First-principles data

vdW-DF-cx predicts that HfSi3O8 (space group No. 3) has a theoretical width of the largest electronic gap close to E_F of 4.597 eV and a theoretical HOMO-LUMO energy gap ΔE_HL of 4.597 eV.

DFT (PBE) gives the InScN2 (11-20) surface (space group No. 166) (film 6.5 angstroms in thickness) (remark: doubtful: it includes the strain energy of another functional's geometry) a surface energy per unit area of 1.94 J/m2.

PBE+D3(BJ) gives the (100) surface of CsNa2BO3 (space group Pmmn) (5.9 Å film) (remark: doubtful: it includes the strain energy of another functional's geometry) a surface energy per unit area of 0.58 J/m2.

PET-OMat-S+D3(BJ) (machine-learned potential) gives CaWO4 (space group I41/a) a c11 of 145.3 GPa, a c12 of 69.17 GPa, a c13 of 45.92 GPa, a c33 of 128.4 GPa and a c44 of 25.87 GPa. In experiments on it, the C11 is 143 GPa (single crystal, 293 K), the C12 is 62.6 GPa (tetragonal, single crystal, 298 K), the C13 is 58.9 GPa (4.2 K, ultrasound velocities), the C33 is 128 GPa (single crystal, 293 K) and the C44 is 33.7 GPa (scheelite, single crystal, 298 K).